Relaxed structures from a DFT study of interstitial Co in InSb (F-43m)

They can include metastable forms and reference structures, such as a clean host or a free molecule. Learned potentials proposed many of the starting structures, and made any amorphous part.

A periodic cell (CoIn27Sb27, charge +3, atomic moments summing to 3.2 μB), relaxed in r2SCAN+rVV10 with forces of up to 0.16 eV/Å left:
55
Lattice="9.7811 0 -9.7811 0 9.7811 -9.7811 9.7811 9.7811 0" pbc="T T T"
Sb 14.714 14.626 -17.96
Sb 11.458 11.465 -17.887
Sb 17.929 17.945 -17.935
In 19.541 16.309 -16.31
Sb 11.394 8.114 -14.677
Sb 14.697 11.314 -14.704
Sb 17.93 14.629 -14.707
Sb 14.692 17.889 -14.715
Sb 8.192 11.454 -14.637
Sb 11.534 14.728 -14.567
In 6.597 6.517 -13.057
In 9.769 9.754 -13.056
In 13.046 12.858 -13.052
In 9.789 3.273 -13.041
In 13.034 6.526 -13.04
Co 13.057 16.53 -12.977
Sb 14.576 14.694 -11.519
Sb 11.412 4.881 -11.418
Sb 8.147 8.14 -11.4
Sb 14.679 8.107 -11.407
Sb 11.392 11.33 -11.389
Sb 4.897 11.383 -11.415
Sb 17.891 11.445 -11.443
Sb 8.154 14.635 -11.394
Sb 11.367 17.916 -11.37
In 6.522 3.319 -9.766
In 9.791 6.522 -9.795
In 13.068 9.747 -9.777
In 6.524 9.788 -9.778
In 9.785 13.012 -9.787
In 6.545 16.304 -9.781
In 9.725 0.157 -9.696
In 3.242 6.501 -9.711
Sb 4.899 8.136 -8.162
Sb 11.402 8.139 -8.159
Sb 14.629 11.446 -8.177
Sb 8.157 4.927 -8.143
Sb 8.153 11.389 -8.149
Sb 11.372 14.632 -8.14
In 6.59 0.134 -6.575
In 13.071 6.505 -6.628
In 3.246 3.268 -6.49
In 9.803 3.339 -6.496
In 6.501 6.524 -6.507
In 3.234 9.737 -6.533
In 9.783 9.781 -6.527
In 6.511 13.006 -6.519
Sb 4.88 4.885 -4.884
Sb 8.152 8.141 -4.91
Sb 11.394 11.385 -4.89
In 6.503 3.274 -3.258
In 13.052 9.779 -3.271
In 9.712 6.531 -3.242
In 6.531 9.741 -3.239
In 3.273 3.27 -0.031

A periodic cell (CoIn27Sb27, charge +3, atomic moments summing to 2 μB), relaxed in r2SCAN+rVV10 with forces of up to 0.16 eV/Å left:
55
Lattice="9.7811 0 -9.7811 0 9.7811 -9.7811 9.7811 9.7811 0" pbc="T T T"
Sb 14.712 14.637 -17.96
Sb 11.467 11.474 -17.875
Sb 17.931 17.958 -17.939
In 19.554 16.325 -16.329
Sb 11.413 8.115 -14.691
Sb 14.712 11.322 -14.715
Sb 17.937 14.637 -14.715
Sb 14.715 17.946 -14.731
Sb 8.214 11.463 -14.645
Sb 11.534 14.719 -14.561
In 6.583 6.538 -13.094
In 9.782 9.749 -13.069
In 13.057 12.869 -13.059
Co 13.107 16.569 -12.964
Sb 17.901 11.452 -11.451
Sb 14.616 14.667 -11.502
Sb 11.423 4.884 -11.43
Sb 8.154 8.132 -11.418
Sb 14.685 8.118 -11.427
Sb 11.399 11.328 -11.398
Sb 4.906 11.384 -11.418
Sb 8.151 14.634 -11.398
Sb 11.339 17.978 -11.391
In 6.532 3.341 -9.789
In 9.807 6.534 -9.802
In 13.073 9.748 -9.785
In 6.536 9.781 -9.789
In 9.795 13.016 -9.801
In 13.004 16.32 -9.783
In 9.739 0.189 -9.702
Sb 4.896 8.124 -8.19
Sb 11.422 8.133 -8.153
Sb 8.162 11.385 -8.163
Sb 14.645 11.452 -8.203
Sb 11.387 14.654 -8.176
Sb 8.177 4.914 -8.148
In 6.591 0.176 -6.578
In 13.099 6.524 -6.592
In 3.258 3.297 -6.531
In 9.841 3.377 -6.475
In 6.513 6.532 -6.532
In 3.259 9.738 -6.548
In 9.795 9.782 -6.536
In 6.522 13.017 -6.535
Sb 4.893 4.884 -4.904
Sb 8.163 8.135 -4.921
Sb 11.411 11.402 -4.916
In 3.265 0.044 -3.276
In 0.021 3.285 -3.279
In 6.509 3.28 -3.269
In 3.269 6.527 -3.276
In 6.55 9.75 -3.256
In 9.726 6.539 -3.229
In 3.279 3.28 -0.035
In 6.545 6.541 -0.007

A periodic cell (CoIn27Sb27, charge +1, atomic moments summing to 2.9 μB), relaxed in r2SCAN+rVV10 with forces of up to 0.15 eV/Å left:
55
Lattice="9.7811 0 -9.7811 0 9.7811 -9.7811 9.7811 9.7811 0" pbc="T T T"
Sb 14.754 14.731 -17.972
Sb 17.968 18 -17.953
Sb 11.459 11.492 -17.935
In 9.84 6.624 -16.32
In 13.111 9.943 -16.257
In 9.9 13.137 -16.246
Sb 18.013 14.674 -14.769
Sb 11.46 8.238 -14.676
Sb 8.195 11.475 -14.673
Sb 14.721 11.649 -14.665
Sb 14.67 18.044 -14.734
Sb 11.591 14.693 -14.584
Co 14.138 14.12 -13.854
In 16.078 16.093 -13.297
In 13.056 6.58 -13.05
In 9.572 9.608 -13.087
In 16.317 9.923 -13.081
In 12.614 12.578 -12.665
Sb 7.921 7.911 -11.551
Sb 14.689 8.24 -11.462
Sb 8.182 14.742 -11.458
Sb 11.437 4.934 -11.427
Sb 4.92 11.457 -11.418
Sb 17.97 11.486 -11.42
Sb 11.443 18.016 -11.41
Sb 14.551 14.6 -11.323
Sb 11.012 11.047 -11.101
In 9.722 6.546 -9.851
In 6.506 9.712 -9.879
In 9.818 0.099 -9.778
In 6.57 3.317 -9.761
In 13.09 3.344 -9.789
In 3.245 6.609 -9.753
In 16.343 6.629 -9.841
In 13.071 9.715 -9.682
In 9.688 13.13 -9.716
Sb 11.378 8.075 -8.152
Sb 8.149 11.318 -8.232
Sb 14.67 11.456 -8.167
Sb 11.414 14.706 -8.153
Sb 8.194 4.915 -8.102
Sb 4.889 8.205 -8.11
In 6.572 0.105 -6.554
In 13.108 6.559 -6.554
In 6.633 13.05 -6.65
In 3.275 3.317 -6.521
In 6.55 6.582 -6.514
In 9.813 9.793 -6.545
Sb 4.907 4.937 -4.897
Sb 8.17 8.205 -4.874
Sb 11.417 11.44 -4.926
In 3.281 0.089 -3.276
In 0.041 3.321 -3.287
In 6.54 3.316 -3.27
In 9.87 6.591 -3.281

A periodic cell (CoIn27Sb27, charge -1), relaxed in r2SCAN+rVV10 with forces of up to 0.13 eV/Å left:
55
Lattice="9.7811 0 -9.7811 0 9.7811 -9.7811 9.7811 9.7811 0" pbc="T T T"
Sb 14.809 14.541 -18.116
Sb 11.408 11.562 -17.78
Sb 17.721 17.97 -17.725
In 9.913 13.344 -16.029
In 15.973 19.514 -15.975
Sb 14.799 11.221 -14.805
Sb 18.122 14.536 -14.812
Sb 11.415 8.136 -14.694
Sb 8.155 11.436 -14.736
Sb 11.835 14.918 -14.438
Sb 14.44 17.572 -14.426
In 6.794 6.405 -13.18
In 13.161 12.769 -13.164
In 9.757 9.795 -13.091
In 6.554 13.018 -13.053
In 9.957 16.407 -12.875
In 12.876 19.42 -12.871
Co 12.631 16.697 -12.628
Sb 14.432 14.927 -11.845
Sb 4.892 11.324 -11.489
Sb 11.449 11.353 -11.453
Sb 8.229 14.67 -11.467
Sb 11.436 4.877 -11.432
Sb 8.19 8.116 -11.447
Sb 14.695 8.143 -11.414
Sb 17.761 11.582 -11.413
Sb 11.083 18.248 -11.077
In 3.258 12.944 -9.857
In 16.02 13.363 -9.904
In 12.873 16.403 -9.945
In 9.784 6.486 -9.774
In 6.507 9.716 -9.823
In 13.092 9.801 -9.754
In 9.826 13.016 -9.831
In 6.629 16.316 -9.839
In 9.381 0.378 -9.398
Sb 8.162 4.837 -8.16
Sb 4.874 8.045 -8.241
Sb 11.456 8.116 -8.184
Sb 8.226 11.309 -8.225
Sb 14.731 11.447 -8.153
Sb 11.459 14.666 -8.229
In 13.186 6.407 -6.777
In 6.558 6.505 -6.551
In 3.252 9.694 -6.628
In 6.6 12.957 -6.598
In 9.837 16.319 -6.629
In 9.828 9.717 -6.504
In 13.049 13.021 -6.547
Sb 4.911 4.874 -4.91
Sb 8.242 8.05 -4.869
Sb 11.49 11.323 -4.885
In 3.293 6.513 -3.286
In 6.626 9.7 -3.255
In 9.862 12.946 -3.253

A periodic cell (CoIn27Sb27, charge -1, atomic moments summing to 1.6 μB), relaxed in r2SCAN+rVV10 with forces of up to 0.13 eV/Å left:
55
Lattice="9.7811 0 -9.7811 0 9.7811 -9.7811 9.7811 9.7811 0" pbc="T T T"
Sb 14.878 14.684 -18.087
Sb 11.478 11.511 -17.957
Sb 17.992 18.023 -17.98
In 13.183 10.068 -16.194
In 13.492 15.905 -15.979
Sb 18.11 14.683 -14.85
Sb 11.495 8.292 -14.694
Sb 8.216 11.445 -14.678
Sb 14.685 11.976 -14.678
Sb 14.739 18.105 -14.718
Sb 11.332 14.592 -14.483
Co 13.802 14.313 -13.826
In 15.944 15.84 -13.505
In 16.205 10.077 -13.168
In 13.071 6.592 -13.061
In 9.534 9.522 -13.073
In 12.532 12.61 -12.59
Sb 7.869 7.747 -11.623
Sb 14.709 8.29 -11.493
Sb 17.972 11.513 -11.471
Sb 8.208 14.704 -11.457
Sb 11.444 4.972 -11.426
Sb 4.958 11.433 -11.416
Sb 11.443 18.022 -11.431
Sb 14.425 14.538 -11.329
Sb 11.067 10.916 -11.091
In 6.569 9.63 -9.932
In 9.827 0.125 -9.815
In 6.546 3.326 -9.826
In 9.78 6.644 -9.801
In 3.274 6.641 -9.748
In 9.75 13.045 -9.744
In 13.068 9.543 -9.562
Sb 8.251 11.2 -8.253
Sb 8.157 4.946 -8.17
Sb 14.677 11.444 -8.222
Sb 11.449 14.701 -8.195
Sb 4.889 8.28 -8.099
Sb 11.603 7.772 -7.91
In 6.771 13.007 -6.743
In 6.579 0.12 -6.583
In 9.815 3.325 -6.555
In 0.135 6.652 -6.587
In 9.935 9.639 -6.568
In 3.299 3.289 -6.55
In 6.541 6.589 -6.54
Sb 11.434 11.421 -4.952
Sb 4.913 4.942 -4.913
Sb 8.096 8.29 -4.894
In 3.298 0.089 -3.283
In 0.085 3.331 -3.313
In 6.551 3.292 -3.294
In 9.755 6.664 -3.272
In 3.326 3.34 -0.051
In 6.607 6.654 -0.129

A periodic cell (CoIn27Sb27, charge -3), relaxed in r2SCAN+rVV10:
55
Lattice="9.7811 0 -9.7811 0 9.7811 -9.7811 9.7811 9.7811 0" pbc="T T T"
Sb 14.796 14.778 -18.19
Sb 11.474 11.512 -17.962
Sb 18.013 18.001 -18.002
In 15.881 13.603 -15.884
In 13.544 15.888 -15.91
Sb 18.188 14.764 -14.781
Sb 14.738 18.18 -14.758
Sb 11.499 8.258 -14.715
Sb 8.249 11.46 -14.687
Sb 14.54 11.581 -14.532
Sb 11.493 14.564 -14.483
Co 14.018 14.106 -14.024
In 15.884 15.884 -13.562
In 9.592 9.556 -13.061
In 6.555 13.046 -13.053
In 12.603 12.622 -12.609
Sb 7.864 7.833 -11.624
Sb 14.722 8.263 -11.505
Sb 17.974 11.509 -11.467
Sb 14.48 14.554 -11.489
Sb 8.258 14.674 -11.467
Sb 11.467 18.004 -11.452
Sb 11.429 4.975 -11.424
Sb 4.987 11.389 -11.386
Sb 11.057 11.01 -11.07
In 6.512 3.37 -9.873
In 3.314 6.552 -9.835
In 9.778 6.705 -9.801
In 6.749 9.728 -9.806
In 13.051 9.561 -9.608
In 9.594 12.974 -9.588
Sb 14.686 11.449 -8.254
Sb 8.176 4.93 -8.185
Sb 4.93 8.203 -8.192
Sb 11.468 14.662 -8.243
Sb 11.599 7.843 -7.895
Sb 7.909 11.494 -7.902
In 9.806 9.729 -6.753
In 6.618 0.152 -6.617
In 0.186 6.616 -6.634
In 9.874 3.382 -6.516
In 6.543 6.557 -6.542
In 3.378 9.918 -6.547
In 13.061 13.03 -6.548
Sb 11.39 11.377 -4.982
Sb 4.916 4.893 -4.919
Sb 8.197 8.204 -4.934
In 6.561 9.922 -3.376
In 3.302 0.124 -3.294
In 0.104 3.304 -3.323
In 3.297 6.559 -3.292
In 9.851 6.57 -3.31
In 6.649 6.634 -0.19
In 0.068 0.107 -0.055
In 3.327 3.313 -0.086

A periodic cell (CoIn27Sb27, charge -3, atomic moments summing to 1.5 μB), relaxed in r2SCAN+rVV10 with forces of up to 0.22 eV/Å left:
55
Lattice="9.7811 0 -9.7811 0 9.7811 -9.7811 9.7811 9.7811 0" pbc="T T T"
Sb 14.812 14.846 -18.216
Sb 11.482 11.506 -17.969
Sb 18.008 18.014 -18.02
In 13.147 9.909 -16.321
In 9.89 13.143 -16.288
In 15.975 13.567 -15.993
In 13.585 15.966 -15.938
Sb 18.205 14.812 -14.786
Sb 11.487 8.264 -14.698
Sb 8.258 11.455 -14.682
Sb 14.777 18.228 -14.724
Sb 14.518 11.577 -14.498
Sb 11.556 14.52 -14.464
Co 14.108 14.106 -14.109
In 15.939 15.937 -13.535
In 6.564 13.049 -13.058
In 9.881 16.323 -13.109
In 9.572 9.545 -13.041
In 12.557 12.538 -12.654
Sb 7.866 7.838 -11.553
Sb 14.423 14.462 -11.556
Sb 14.701 8.275 -11.493
Sb 17.975 11.503 -11.473
Sb 8.287 14.661 -11.478
Sb 11.472 18.011 -11.471
Sb 11.425 4.975 -11.417
Sb 4.979 11.418 -11.383
Sb 11.015 10.979 -11.021
In 16.287 13.139 -9.889
In 13.1 16.31 -9.889
In 9.788 6.674 -9.767
In 6.68 9.741 -9.778
In 13.033 9.551 -9.582
In 9.552 12.973 -9.561
Sb 14.672 11.46 -8.254
Sb 11.46 14.664 -8.27
Sb 8.174 4.905 -8.174
Sb 4.903 8.173 -8.186
Sb 11.575 7.847 -7.852
Sb 7.87 11.486 -7.856
In 0.2 6.644 -6.663
In 9.782 9.731 -6.684
In 6.627 0.175 -6.637
In 13.05 13.054 -6.562
In 6.542 6.544 -6.544
Sb 11.389 11.411 -4.979
Sb 4.913 4.894 -4.912
Sb 8.188 8.177 -4.91
In 6.551 9.903 -3.363
In 3.293 0.149 -3.293
In 0.085 3.322 -3.321
In 3.291 6.559 -3.288
In 6.672 6.646 -0.246
In 0.071 0.103 -0.067
In 3.335 3.34 -0.065

A periodic cell (CoIn27Sb27, charge -2, atomic moments summing to 0.6 μB), relaxed in r2SCAN+rVV10 with forces of up to 0.11 eV/Å left:
55
Lattice="9.7811 0 -9.7811 0 9.7811 -9.7811 9.7811 9.7811 0" pbc="T T T"
Sb 14.809 14.549 -18.122
Sb 11.421 11.589 -17.777
Sb 17.744 17.989 -17.73
In 9.923 13.354 -16.001
In 15.945 19.468 -15.966
Sb 14.791 11.237 -14.789
Sb 8.138 11.428 -14.771
Sb 18.129 14.538 -14.818
Sb 11.416 8.149 -14.692
Sb 11.825 14.938 -14.426
Sb 14.417 17.533 -14.393
In 6.799 6.404 -13.18
In 9.747 9.82 -13.105
In 13.152 12.796 -13.149
In 6.558 13 -13.069
In 9.942 16.404 -12.878
In 12.867 19.392 -12.87
Co 12.608 16.694 -12.612
Sb 14.432 14.957 -11.843
Sb 8.208 8.114 -11.456
Sb 4.901 11.302 -11.506
Sb 8.214 14.664 -11.465
Sb 11.44 4.876 -11.432
Sb 14.697 8.155 -11.408
Sb 11.45 11.355 -11.447
Sb 17.776 11.606 -11.409
Sb 11.064 18.239 -11.068
In 3.272 12.93 -9.873
In 15.978 13.36 -9.93
In 12.87 16.407 -9.944
In 9.777 6.474 -9.768
In 6.513 9.699 -9.832
In 9.821 13.015 -9.829
In 6.638 16.331 -9.833
In 13.104 9.823 -9.738
In 9.399 0.394 -9.402
Sb 8.157 4.818 -8.168
Sb 4.874 8.043 -8.239
Sb 11.462 8.115 -8.193
Sb 8.222 11.301 -8.221
Sb 11.466 14.658 -8.224
Sb 14.769 11.445 -8.138
In 13.177 6.403 -6.773
In 6.564 6.493 -6.561
In 3.252 9.707 -6.634
In 6.593 12.96 -6.599
In 13.063 13.004 -6.555
In 9.845 16.323 -6.636
In 9.83 9.702 -6.508
Sb 4.908 4.875 -4.908
Sb 8.231 8.053 -4.867
Sb 11.503 11.308 -4.893
In 3.292 6.521 -3.283
In 9.874 12.938 -3.268
In 6.633 9.72 -3.244

A periodic cell (CoIn27Sb27, charge -2, atomic moments summing to 2.3 μB), relaxed in r2SCAN+rVV10 with forces of up to 0.13 eV/Å left:
55
Lattice="9.7811 0 -9.7811 0 9.7811 -9.7811 9.7811 9.7811 0" pbc="T T T"
Sb 14.798 14.559 -18.076
Sb 11.415 11.58 -17.818
Sb 17.804 17.983 -17.795
In 13.152 16.187 -16.505
In 9.902 13.302 -16.058
In 16.083 19.477 -16.066
Sb 14.757 11.272 -14.765
Sb 18.085 14.55 -14.788
Sb 11.413 8.145 -14.704
Sb 8.153 11.429 -14.74
Sb 11.741 14.884 -14.451
Sb 14.531 17.637 -14.51
In 9.746 9.784 -13.094
In 13.1 12.803 -13.118
In 6.545 13.003 -13.062
In 16.508 16.158 -13.13
In 9.824 16.409 -12.968
In 12.927 19.411 -12.916
Co 12.649 16.695 -12.651
Sb 14.446 14.864 -11.724
Sb 8.192 8.097 -11.454
Sb 4.901 11.32 -11.487
Sb 8.205 14.648 -11.458
Sb 11.45 4.868 -11.437
Sb 14.709 8.15 -11.404
Sb 11.424 11.323 -11.423
Sb 17.806 11.594 -11.408
Sb 11.098 18.181 -11.143
In 3.29 12.956 -9.854
In 16.051 13.31 -9.875
In 12.931 16.428 -9.851
In 9.796 6.475 -9.784
In 6.537 9.718 -9.834
In 9.818 13.009 -9.822
In 6.625 16.311 -9.823
In 13.1 9.795 -9.743
In 9.476 0.332 -9.48
Sb 8.162 4.858 -8.154
Sb 4.896 8.117 -8.195
Sb 11.462 8.108 -8.183
Sb 8.214 11.322 -8.212
Sb 11.457 14.653 -8.211
Sb 14.742 11.429 -8.13
In 6.539 6.501 -6.551
In 3.236 9.747 -6.609
In 6.581 12.953 -6.579
In 9.824 16.303 -6.619
In 9.83 9.721 -6.533
In 13.049 13.007 -6.54
Sb 4.901 4.875 -4.902
Sb 8.172 8.129 -4.903
Sb 11.487 11.314 -4.89
In 3.288 6.534 -3.28
In 9.861 12.955 -3.276
In 6.597 9.761 -3.237

A periodic cell (CoIn27Sb27, atomic moments summing to 2.3 μB), relaxed in r2SCAN+rVV10 with forces of up to 0.19 eV/Å left:
55
Lattice="9.7811 0 -9.7811 0 9.7811 -9.7811 9.7811 9.7811 0" pbc="T T T"
Sb 14.745 14.754 -17.979
Sb 17.981 18 -17.962
Sb 11.477 11.502 -17.937
In 9.891 13.119 -16.259
In 13.118 9.951 -16.242
Sb 18.019 14.696 -14.76
Sb 11.457 8.244 -14.682
Sb 8.191 11.468 -14.685
Sb 14.668 18.006 -14.737
Sb 14.721 11.656 -14.632
Sb 11.568 14.71 -14.614
Co 14.082 14.139 -13.784
In 16.081 16.066 -13.257
In 13.063 6.586 -13.058
In 9.56 9.587 -13.095
In 16.345 9.926 -13.071
In 12.539 12.538 -12.703
Sb 7.909 7.923 -11.539
Sb 14.706 8.248 -11.471
Sb 8.188 14.744 -11.469
Sb 11.442 4.945 -11.436
Sb 4.92 11.461 -11.433
Sb 18.001 11.492 -11.41
Sb 11.464 18.009 -11.415
Sb 14.549 14.576 -11.293
Sb 10.968 11.034 -11.084
In 9.718 6.529 -9.854
In 6.508 9.733 -9.863
In 9.849 0.082 -9.777
In 13.1 3.344 -9.802
In 6.577 3.277 -9.745
In 3.274 6.616 -9.74
In 13.076 9.721 -9.714
In 9.681 13.143 -9.698
Sb 11.363 8.111 -8.18
Sb 8.123 11.365 -8.21
Sb 14.677 11.433 -8.161
Sb 11.437 14.715 -8.162
Sb 8.188 4.916 -8.105
Sb 4.902 8.233 -8.094
In 13.068 6.565 -6.584
In 9.804 9.814 -6.557
In 6.599 13.078 -6.616
In 6.568 0.058 -6.545
In 3.289 3.306 -6.531
In 0.069 6.608 -6.55
In 6.557 6.582 -6.51
Sb 4.912 4.945 -4.902
Sb 8.184 8.22 -4.883
Sb 11.432 11.443 -4.932
In 3.295 0.066 -3.292
In 0.054 3.317 -3.299
In 6.546 3.305 -3.28
In 9.871 6.591 -3.284
In 6.571 6.621 -0.066

A periodic cell (CoIn27Sb27, charge +2, atomic moments summing to 2.6 μB), relaxed in r2SCAN+rVV10 with forces of up to 0.19 eV/Å left:
55
Lattice="9.7811 0 -9.7811 0 9.7811 -9.7811 9.7811 9.7811 0" pbc="T T T"
Sb 14.705 14.636 -17.951
Sb 11.462 11.455 -17.883
Sb 17.933 17.939 -17.933
Sb 11.407 8.112 -14.679
Sb 14.683 11.345 -14.695
Sb 17.938 14.621 -14.703
Sb 14.744 17.949 -14.728
Sb 8.204 11.448 -14.638
Sb 11.501 14.733 -14.589
In 6.584 6.53 -13.094
In 9.78 9.74 -13.052
In 13.048 12.906 -13.038
Co 13.07 16.569 -12.959
In 13.031 19.533 -13.043
Sb 14.617 14.69 -11.485
Sb 11.414 4.875 -11.418
Sb 8.152 8.129 -11.408
Sb 14.677 8.116 -11.417
Sb 11.395 11.346 -11.398
Sb 4.886 11.363 -11.422
Sb 17.892 11.443 -11.434
Sb 8.136 14.621 -11.397
Sb 11.341 17.915 -11.352
In 6.514 3.343 -9.778
In 9.798 6.519 -9.789
In 13.062 9.747 -9.783
In 6.524 9.771 -9.784
In 9.783 13.01 -9.79
In 6.536 16.307 -9.781
In 9.722 0.158 -9.694
In 12.997 16.28 -9.718
Sb 4.889 8.133 -8.171
Sb 11.414 8.139 -8.154
Sb 8.149 11.383 -8.159
Sb 14.635 11.454 -8.199
Sb 8.165 4.921 -8.137
Sb 11.383 14.618 -8.138
In 6.579 0.152 -6.581
In 13.09 6.529 -6.583
In 3.246 3.253 -6.49
In 9.812 3.341 -6.485
In 6.495 6.522 -6.515
In 3.248 9.736 -6.525
In 9.778 9.77 -6.532
In 6.512 13.007 -6.524
In 9.768 16.298 -6.528
Sb 4.883 4.877 -4.89
Sb 8.139 8.143 -4.913
Sb 11.406 11.36 -4.887
In 0.013 3.258 -3.262
In 6.491 3.253 -3.26
In 3.257 6.511 -3.261
In 9.69 6.523 -3.235
In 6.526 9.753 -3.247
In 3.273 3.262 -0.027

A periodic cell (CoIn27Sb27, charge +2, atomic moments summing to 3.7 μB), relaxed in r2SCAN+rVV10 with forces of up to 0.17 eV/Å left:
55
Lattice="9.7811 0 -9.7811 0 9.7811 -9.7811 9.7811 9.7811 0" pbc="T T T"
Sb 14.689 14.64 -17.976
Sb 11.423 11.42 -17.929
Sb 17.938 17.909 -17.93
In 9.791 6.527 -16.288
In 6.546 9.781 -16.317
In 13.028 9.79 -16.298
In 16.3 13.053 -16.309
Sb 11.41 8.154 -14.671
Sb 8.145 11.413 -14.672
Sb 14.682 11.409 -14.692
Sb 17.957 14.633 -14.686
Sb 14.629 17.822 -14.653
Sb 11.463 14.74 -14.626
In 9.782 9.796 -13.06
In 6.626 6.516 -13.032
In 13.04 6.54 -13.04
In 3.268 9.782 -13.044
In 16.292 9.804 -13.029
In 13.041 12.981 -13.046
Co 13.061 16.313 -12.999
Sb 11.421 4.89 -11.42
Sb 8.168 8.174 -11.399
Sb 14.67 8.159 -11.417
Sb 4.895 11.378 -11.411
Sb 11.389 11.412 -11.407
Sb 17.936 11.411 -11.413
Sb 8.116 14.641 -11.402
Sb 14.638 14.698 -11.445
Sb 11.434 17.84 -11.446
In 9.793 6.52 -9.799
In 16.299 6.542 -9.794
In 6.533 9.79 -9.77
In 13.058 9.812 -9.803
In 9.774 13.054 -9.783
In 9.765 0.02 -9.745
In 6.555 3.266 -9.737
In 3.265 6.517 -9.671
Sb 11.393 8.19 -8.191
Sb 8.149 11.421 -8.152
Sb 8.166 4.931 -8.133
Sb 4.907 8.172 -8.132
Sb 14.668 11.405 -8.14
Sb 11.396 14.632 -8.121
In 13.028 6.521 -6.664
In 3.272 3.249 -6.492
In 9.79 3.282 -6.511
In 6.505 6.518 -6.501
In 9.774 9.795 -6.535
Sb 4.88 4.889 -4.877
Sb 8.124 8.189 -4.91
Sb 11.407 11.381 -4.891
In 6.499 3.247 -3.27
In 9.661 6.528 -3.271
In 0.024 3.251 -3.247
In 3.256 3.248 -0.029

A periodic cell (CoIn27Sb27, charge +2, atomic moments summing to 1.4 μB), relaxed in r2SCAN+rVV10 with forces of up to 0.22 eV/Å left:
55
Lattice="9.7811 0 -9.7811 0 9.7811 -9.7811 9.7811 9.7811 0" pbc="T T T"
Sb 14.691 14.608 -17.972
Sb 11.432 11.472 -17.855
Sb 17.926 17.934 -17.926
In 9.891 13.213 -16.19
Sb 11.407 8.109 -14.678
Sb 14.699 11.323 -14.706
Sb 8.224 11.469 -14.651
Sb 17.963 14.598 -14.699
Sb 14.748 17.91 -14.749
Sb 11.619 14.816 -14.466
In 6.608 6.524 -13.112
In 9.768 9.741 -13.061
In 13.048 12.845 -13.036
Co 13.078 16.669 -12.979
In 13.033 19.484 -13.038
Sb 14.51 14.768 -11.573
Sb 11.413 4.866 -11.422
Sb 8.146 8.125 -11.407
Sb 14.675 8.118 -11.413
Sb 4.87 11.336 -11.429
Sb 11.381 11.321 -11.386
Sb 17.868 11.465 -11.419
Sb 8.115 14.603 -11.394
Sb 11.298 17.924 -11.339
In 6.463 3.419 -9.836
In 9.783 6.5 -9.791
In 6.52 9.767 -9.783
In 13.067 9.752 -9.769
In 9.784 13.011 -9.786
In 6.529 16.301 -9.778
In 9.71 0.173 -9.691
In 3.188 6.54 -9.722
Sb 4.892 8.126 -8.164
Sb 11.399 8.132 -8.164
Sb 8.151 11.377 -8.154
Sb 14.665 11.461 -8.213
Sb 8.172 4.886 -8.134
Sb 11.393 14.611 -8.133
In 6.593 0.164 -6.573
In 13.103 6.535 -6.623
In 6.509 6.5 -6.528
In 3.243 9.74 -6.535
In 9.781 9.765 -6.524
In 6.515 13.012 -6.526
In 13.043 13.01 -6.5
In 9.775 16.293 -6.533
Sb 4.883 4.865 -4.893
Sb 8.135 8.135 -4.911
Sb 11.426 11.336 -4.882
In 6.487 3.227 -3.267
In 3.264 6.507 -3.262
In 9.81 13.003 -3.259
In 9.673 6.531 -3.21
In 6.535 9.756 -3.239
In 3.254 3.228 -0.035

A periodic cell (CoIn27Sb27, charge +2, atomic moments summing to 2.5 μB), relaxed in r2SCAN+rVV10:
55
Lattice="9.7811 0 -9.7811 0 9.7811 -9.7811 9.7811 9.7811 0" pbc="T T T"
In 9.785 9.79 -19.547
Sb 11.425 11.38 -17.917
Sb 14.68 14.652 -17.928
Sb 17.93 17.904 -17.939
In 9.776 6.527 -16.274
In 6.617 9.786 -16.267
In 9.813 13.008 -16.285
In 16.287 13.037 -16.276
Sb 11.422 8.13 -14.662
Sb 14.667 11.401 -14.663
Sb 11.415 14.652 -14.658
Sb 17.923 14.665 -14.667
Sb 14.631 17.875 -14.711
Sb 8.187 11.41 -14.619
In 9.776 3.309 -12.984
In 6.556 6.522 -12.975
In 13.049 6.525 -13.025
In 9.815 9.754 -13.021
In 16.295 9.786 -13.04
In 6.561 13.05 -13.006
In 13.053 13.032 -13.04
In 3.288 9.804 -12.928
Sb 11.456 4.87 -11.386
Sb 14.68 8.148 -11.408
Sb 8.165 8.161 -11.379
Sb 4.95 11.417 -11.364
Sb 11.413 11.416 -11.413
Sb 17.927 11.388 -11.398
Sb 8.176 14.697 -11.391
Sb 14.652 14.658 -11.393
Sb 11.397 17.914 -11.409
In 6.559 3.302 -9.76
In 3.264 6.532 -9.768
In 9.751 6.459 -9.796
In 16.283 6.514 -9.777
In 12.996 9.736 -9.814
In 9.767 13.017 -9.788
In 6.531 9.753 -9.724
In 3.272 13.011 -9.75
Sb 11.374 8.111 -8.181
Sb 11.368 14.681 -8.178
Sb 8.164 4.867 -8.09
Sb 4.886 8.129 -8.124
Sb 8.138 11.425 -8.136
Sb 14.62 11.357 -8.142
In 12.988 6.471 -6.572
In 9.743 9.742 -6.564
In 3.259 3.394 -6.522
In 6.527 6.526 -6.5
In 3.269 9.767 -6.498
Co 13.731 10.476 -5.767
Sb 8.147 8.155 -4.878
Sb 11.393 11.377 -4.934
Sb 4.924 4.888 -4.846
In 9.785 6.522 -3.283
